Al₃CuPd₃Pt (space group P4mm); PET-OMat-S (machine-learned potential); lowest zone-center optical phonon frequency (negative if imaginary): 63.64 cm-1
CsCl-type AlSc; LDA; second-order elastic constant C44: 101.6 GPa; VRH Poisson's ratio: 0.268
Al₁₅Pm₄Gd (space group R-3m); PBE+U; ΔH_f: -0.41 eV per atom
HfSiC₂ (space group P3m1), biaxial ε_∥ = -1%, (11-20) plane; PBE+SOC; calculated bandgap: 0.69 eV
ordered Sn₀.₈Ge₀.₂Se₂ (space group P-3m1), +2.4% [1-100] uniaxial strain; PBE+D3(BJ); strain energy per atom: 3.726 meV atom⁻¹; σ (uniaxial, tension positive): 2.024 GPa
Nb₂O₅ (space group I4/mmm); r2SCAN; atomic volume: 18.8 Å3/atom [experiment: Nb2O5 (C2/c): volume 11.91 Å³/atom (diffraction)]
TaAlO₄ (space group P-4m2); HSE06; calculated lowest direct bandgap: 4.551 eV
L12 ZrAl3 (space group Pm-3m); PBE; lowest zone-center optical phonon frequency (negative if imaginary): 206.0 cm-1
Sb₂Se₃ (space group Pnma); r2SCAN+rVV10; calculated bandgap: 0.95 eV [experiment: band gap 1.18 eV (298 K)]
GeS, nanosheet; PBE; conduction band minimum below the vacuum level: 3.34 eV
CoCu (space group P3m1); PBE; D_calc: 8.897 g/cm³; avg. NN distance r_NN: 2.468 Å; unit cell dimension a: 2.519 Å; c-axis lattice parameter: 8.321 Å; mean distance d_avg of the 12 nearest atoms from the Cu site: 2.549 Å
Bi₂LaO₄Cl (space group P4/mmm); PBE; calculated bandgap: 1.29 eV [experiment: Bi2LaO4Cl (P21/c): band gap 2.79 eV (powder, optical absorption edge)]
Y2ScInN4 (space group I4/mmm), -2% biaxial strain in the (110) plane; PBE0; calculated bandgap: 2.26 eV
ordered ZnS₀.₈₇₅Se₀.₁₂₅ (space group P3m1); PBEsol; atomic volume: 19.6 Å3/atom
Ga₂InAu₃C₃ (space group P-62m), lattice parameters set to Tl₃InGa₂C₃ values; PBEsol; avg. NN distance r_NN: 2.211 Å; mean distance d_avg of the 18 nearest atoms from the Au site: 3.490 Å
HgCd₂MgSe₄ (space group Pmm2), +3% [010] uniaxial strain; PBE; atomic volume: 29.5 Å3/atom